DFT results

With r2SCAN, we obtain for V6C3N [R3, No. 146] a density of 5.854 g/cm³, a mean distance to the nearest neighbour of 1.981 Å, a lattice constant a of 5.031 Å, a lattice constant c of 13.81 Å and a mean distance from the V site to its 4 nearest neighbours of 2.026 Å.
Calculations on CuAuIn3 [P2/m] with r2SCAN yield a density of 9.405 g/cm³, a mean distance to the nearest neighbour of 2.749 Å, a lattice constant a of 6.082 Å, a lattice constant b of 4.477 Å, a lattice constant c of 7.855 Å and a β of the conventional cell of 92.75 °.
Calculations on Lu2Pt3Pd3 [Pmmm, No. 47] with r2SCAN yield a density of 15.59 g/cm³, a mean distance to the nearest neighbour of 2.857 Å, a lattice constant a of 4.021 Å, a lattice constant b of 4.060 Å, a lattice constant c of 8.182 Å and a mean distance from the Lu site to its 12 nearest neighbours of 2.869 Å.
With r2SCAN, we obtain for K2SCl4I2 [I4/mmm, No. 139] a density of 3.043 g/cm³, a mean distance to the nearest neighbour of 2.711 Å, a lattice constant a of 7.353 Å, a lattice constant c of 10.21 Å and a mean distance from the S site to its 4 nearest neighbours of 2.331 Å.
With PBEsol, we obtain for FeGe4S2Te3 [Cm, No. 8] a density of 6.024 g/cm³, a mean distance to the nearest neighbour of 2.626 Å, a lattice constant a of 7.025 Å, a lattice constant b of 3.891 Å, a lattice constant c of 16.25 Å and a β of the conventional cell of 100.0 °.
With r2SCAN, we obtain for Hf4Pt3Ag [Pm, No. 6] a density of 15.41 g/cm³, a mean distance to the nearest neighbour of 2.759 Å, a lattice constant a of 5.469 Å, a lattice constant b of 4.323 Å, a lattice constant c of 6.764 Å and a β of the conventional cell of 108.5 °.
With r2SCAN, we obtain for ScCu2Zn [P4/mmm, No. 123] (P4/mmm order with 33% unlike pairs) a density of 6.677 g/cm³ and a mean distance to the nearest neighbour of 2.628 Å.
Calculations on SnRe2S5Te [P3m1, No. 156] with r²SCAN+D3(BJ) yield a density of 6.998 g/cm³, a mean distance to the nearest neighbour of 2.489 Å, a lattice constant a of 3.428 Å, a lattice constant c of 18.16 Å and a mean distance from the Re site to its 6 nearest neighbours of 2.480 Å.
Calculations on Fe3Sn [P6_3/mmc, No. 194] with PBEsol yield a density of 9.016 g/cm³, a mean distance to the nearest neighbour of 2.499 Å, a lattice constant a of 5.351 Å, a lattice constant c of 4.252 Å and a mean distance from the Fe site to its 12 nearest neighbours of 2.640 Å. When Fe3Sn (P63/mmc) is measured, a = 5.462, c = 4.349 Å (powder XRD).
Calculations on Li2ZnTi3O8 [P2_13, No. 198] (-1.6% biaxial strain in the (001) plane) with r2SCAN yield a density of 4.070 g/cm³, a mean distance to the nearest neighbour of 1.909 Å, a shortest distance from Ti to its first shell of neighbours of 1.853 Å, a longest distance from Ti to its first shell of neighbours of 2.089 Å and a strain normal to the (001) plane of 1.693 %. Measurements on unstrained Li2ZnTi3O8 (ordered spinel, P4332) find a density of 3.97 g/cm³ (X-ray density).
With r2SCAN, we obtain for BaSrZr2O6 [Pmma, No. 51] (Pmma order with 67% unlike pairs) a density of 5.787 g/cm³, a mean distance to the nearest neighbour of 2.208 Å, a lattice constant a of 8.295 Å, a lattice constant b of 5.891 Å and a lattice constant c of 5.912 Å.
Calculations on MoAl5 [P6_322, No. 182] with r2SCAN yield a density of 4.223 g/cm³, a mean distance to the nearest neighbour of 2.739 Å, a lattice constant a of 4.871 Å, a lattice constant c of 8.836 Å and a shortest distance from Mo to another atom of 2.736 Å. In experiments on MoAl5 (P6322), a = 4.912, c = 8.86 Å (diffraction). In experiments on MoAl5 (phase not stated), the density is 3.981 g/cm³ (X-ray).
With r2SCAN, we obtain for Ti2N2O [P-3m1, No. 164] a density of 4.678 g/cm³, a mean distance to the nearest neighbour of 2.024 Å, a lattice constant a of 3.266 Å, a lattice constant c of 5.372 Å and a mean distance from the O site to its 12 nearest neighbours of 2.513 Å.
Calculations on MoCoGe [Pnma, No. 62] with r2SCAN yield a density of 9.539 g/cm³, a mean distance to the nearest neighbour of 2.392 Å, a lattice constant a of 6.130 Å, a lattice constant b of 3.687 Å, a lattice constant c of 7.009 Å and a mean distance from the Mo site to its 8 nearest neighbours of 2.694 Å.
Calculations on CsSe3 [P-1, No. 2] with PBEsol yield a density of 4.536 g/cm³, a mean distance to the nearest neighbour of 2.675 Å, a lattice constant a of 4.690 Å, a lattice constant b of 9.776 Å, a lattice constant c of 11.87 Å and a mean distance from the Se site to its first shell of neighbours of 2.380 Å.
Calculations on C14Cl8S2 [P2_1/c, No. 14] with HSE06+D3 yield a density of 1.941 g/cm³, a mean distance to the nearest neighbour of 1.520 Å, a lattice constant a of 12.37 Å, a lattice constant b of 8.800 Å, a lattice constant c of 8.391 Å and a β of the conventional cell of 104.9 °.
Calculations on TiNbO4 [I-4m2, No. 119] with r2SCAN yield a density of 4.571 g/cm³, a mean distance to the nearest neighbour of 1.997 Å, a lattice constant a of 3.906 Å, a lattice constant c of 9.752 Å and a mean distance from the Nb site to its 6 nearest neighbours of 1.999 Å.
Calculations on PbHgSeTe [P2/m] with r2SCAN yield a density of 8.681 g/cm³, a mean distance to the nearest neighbour of 2.911 Å, a lattice constant a of 7.383 Å, a lattice constant b of 4.433 Å, a lattice constant c of 7.496 Å and a β of the conventional cell of 106.7 °.
Calculations on MnGeSe4 [P2/m, No. 10] (spins alternating (100) planes) with rev-vdW-DF2 yield a density of 5.684 g/cm³ and a mean distance to the nearest neighbour of 2.478 Å.
With r2SCAN, we obtain for MoMn3S4 [P-43m] (remark: doubtful) a density of 3.691 g/cm³, a mean distance to the nearest neighbour of 2.377 Å, a lattice constant a of 5.594 Å and a mean distance from the S site to its 4 nearest neighbours of 2.393 Å.
With PBEsol, we obtain for CsRbCa2Bi2 [P4mm] a density of 4.634 g/cm³, a mean distance to the nearest neighbour of 3.420 Å, a lattice constant a of 5.432 Å, a lattice constant c of 8.701 Å and a mean distance from the Ca site to its 4 nearest neighbours of 3.208 Å.
Calculations on Mo3As [Pm-3n] with r2SCAN yield a density of 9.989 g/cm³, a mean distance to the nearest neighbour of 2.543 Å, a lattice constant a of 4.941 Å and a mean distance from the Mo site to its 14 nearest neighbours of 2.871 Å.
With PBEsol, we obtain for BaCd2 [P6/mmm] (remark: doubtful) a density of 6.530 g/cm³.
Calculations on Bi3PS3Te3 [Pm] with r²SCAN+rVV10 yield a density of 6.502 g/cm³, a mean distance to the nearest neighbour of 2.749 Å, a lattice constant a of 7.167 Å, a lattice constant b of 4.044 Å, a lattice constant c of 10.37 Å and a β of the conventional cell of 104.9 °.
Calculations on ReHfSe4 [Cmmm, No. 65] with r2SCAN yield a density of 7.970 g/cm³, a mean distance to the nearest neighbour of 2.533 Å, a lattice constant a of 8.703 Å, a lattice constant b of 8.727 Å, a lattice constant c of 3.734 Å and a mean distance from the Hf site to its 6 nearest neighbours of 2.630 Å.
Calculations on BaCaMg4P4 [Cmmm, No. 65] with HSE06 yield a density of 2.917 g/cm³, a mean distance to the nearest neighbour of 2.740 Å, a lattice constant a of 5.880 Å, a lattice constant b of 13.14 Å, a lattice constant c of 5.873 Å and a mean distance from the P site to its 4 nearest neighbours of 2.569 Å.
Calculations on Pt [R-3m] with PBEsol yield a density of 21.46 g/cm³, a mean distance to the nearest neighbour of 2.741 Å, a lattice constant a of 2.741 Å, a lattice constant c of 20.89 Å and a shortest distance from Pt to another atom of 2.741 Å. In experiments on Pt (fcc, Fm-3m), the density is 21.4 g/cm³ (293 K).
Calculations on C2H10N2S5 [P2_12_12, No. 18] with r²SCAN+D3(BJ) yield a density of 1.473 g/cm³, a mean distance to the nearest neighbour of 1.274 Å, a lattice constant a of 9.590 Å, a lattice constant b of 12.11 Å, a lattice constant c of 4.317 Å and a mean distance from the S site to its first shell of neighbours of 1.580 Å.
Calculations on LaCuP [P6_3/mmc, No. 194] with PBEsol yield a density of 6.682 g/cm³, a mean distance to the nearest neighbour of 2.576 Å, a lattice constant a of 3.991 Å, a lattice constant c of 8.409 Å and a mean distance from the Cu site to its 3 nearest neighbours of 2.304 Å.
With r²SCAN+D3(BJ), we obtain for C12H12Cl4N2Ni [P-1, No. 2] a density of 1.856 g/cm³, a mean distance to the nearest neighbour of 1.275 Å, a lattice constant a of 6.630 Å, a lattice constant b of 7.246 Å, a lattice constant c of 7.858 Å and a mean distance from the Ni site to its 4 nearest neighbours of 2.194 Å.
Calculations on CFN [Pmmn, No. 59] with HSE06+D3 yield a density of 1.381 g/cm³, a mean distance to the nearest neighbour of 1.188 Å, a lattice constant a of 4.304 Å, a lattice constant b of 4.665 Å, a lattice constant c of 5.392 Å and a mean distance from the F site to its first shell of neighbours of 1.256 Å.
With r2SCAN, we obtain for La3Au3Bi2AsH3 [R3, No. 146] a density of 9.881 g/cm³, a mean distance to the nearest neighbour of 2.202 Å, a lattice constant a of 7.914 Å, a lattice constant c of 13.97 Å and a mean distance from the Bi site to its 3 nearest neighbours of 2.890 Å.